Calculated properties

LDA+U run on MgLiVO4 (space group Cmcm, orthorhombic), at 10 GPa finished: cell volume per atom = 9.6 Å3/atom [observed: MgLiVO4 (Cmcm) at ambient pressure: volume = 10.80 Å³/atom (293 K, diffraction)]
PET-OMAD-S (machine-learned potential) run on TaNb5As2P4 (space group Imm2), -3% biaxial strain in the (001) plane finished: cell volume per atom = 15.7 Å3/atom
MACE-MPA-0 (machine-learned potential) run on Lu3Sc3TaO12 (space group R3, rhombohedral) finished: cell volume per atom = 12.3 Å3/atom
PET-OMAD-S (machine-learned potential) run on K2ZnGeCl6 (space group R3, rhombohedral), +3% (10-10) biaxial strain finished: cell volume per atom = 31.6 Å3/atom
PBEsol run on NaAlSe2 (space group C2/c), +1.6% biaxial strain in the (001) plane finished: cell volume per atom = 24.6 Å3/atom
HSE06 run on SrS2 (strontium disulfide) (space group Immm, orthorhombic) finished: cell volume per atom = 26.7 Å3/atom
PBEsol run on La2Sn2Te (space group R-3m, rhombohedral) finished: cell volume per atom = 30.9 Å3/atom
PBEsol run on CuIn4Sb (space group C2/m, monoclinic) finished: cell volume per atom = 23.9 Å3/atom
LDA run on CrSn4 (space group Im-3m, cubic) finished: cell volume per atom = 23.5 Å3/atom
SCAN+rVV10 run on YAl3O6 (space group R3, rhombohedral) finished: cell volume per atom = 9.5 Å3/atom
r²SCAN+D3(BJ) run on ZnY2ScN (space group P4/mmm, tetragonal) finished: cell volume per atom = 19.8 Å3/atom
r²SCAN-L run on hexagonal Sc3In (space group P63/mmc, hexagonal) finished: cell volume per atom = 23.1 Å3/atom [observed: volume = 23.13 Å³/atom (diffraction)]
HSE06 run on Zr2GaC (space group C2/m, monoclinic) finished: cell volume per atom = 16.8 Å3/atom
PET-OMAD-S (machine-learned potential) run on SrMgAgBi (space group F-43m, cubic) finished: cell volume per atom = 26.2 Å3/atom
r²SCAN+D3(BJ) run on CH2N4 (space group P1, triclinic), at 4 GPa finished: cell volume per atom = 8.6 Å3/atom
r²SCAN+rVV10 run on Cu2HfP2 (space group P-3m1, trigonal), at 4 GPa finished: cell volume per atom = 14.7 Å3/atom
PBEsol run on CaMg2AsBi (space group P3m1, trigonal) finished: cell volume per atom = 26.1 Å3/atom
HSE06 run on WGe2 (space group I4/mmm), -1% uniaxial strain along [110] finished: cell volume per atom = 14.8 Å3/atom
PET-OMAD-S (machine-learned potential) run on Nb2PtAl3 (space group Cmmm), +1% biaxial strain in the (001) plane finished: cell volume per atom = 15.8 Å3/atom
HSE06 run on ScO2 (space group P-1) finished: cell volume per atom = 11.0 Å3/atom
HSE06 run on ordered Mg1.25Cd0.75C (space group P-43m, cubic) finished: cell volume per atom = 14.3 Å3/atom
r²SCAN run on V2MoO8 (space group Cmm2), +2% biaxial strain in the (001) plane finished: cell volume per atom = 13.3 Å3/atom [observed: unstrained V2MoO8 (Cmm2): volume = 13.18 Å³/atom (diffraction)]
PBEsol run on YZr2Rh (space group P4mm, tetragonal) finished: cell volume per atom = 21.3 Å3/atom
rVV10 run on ScOCl (space group Pmmn) finished: cell volume per atom = 18.6 Å3/atom
PET-OMat-S (machine-learned potential) run on Sc2TaTi3Fe6 (space group I4mm, tetragonal) finished: cell volume per atom = 13.8 Å3/atom
vdW-DF2 run on LaIrGa3 (space group I4mm) finished: cell volume per atom = 22.5 Å3/atom
r²SCAN run on BaLi2Te2 (space group I4/mmm, tetragonal) finished: cell volume per atom = 28.7 Å3/atom
PBEsol run on Na2ThAs2 (space group P-3m1) finished: cell volume per atom = 25.9 Å3/atom
CAM-B3LYP run on Pb2LaTaO6 (space group R-3, rhombohedral) finished: cell volume per atom = 15.8 Å3/atom
HSE06+D3(BJ) run on HfMoS4 (space group R3m) finished: cell volume per atom = 18.6 Å3/atom
r²SCAN+D3(BJ) run on Rb2NbSeCl5 (space group I4mm, tetragonal), at 4 GPa finished: cell volume per atom = 24.5 Å3/atom
SevenNet-0 (machine-learned potential) run on CsLi2Sb (space group Amm2, orthorhombic) finished: cell volume per atom = 31.9 Å3/atom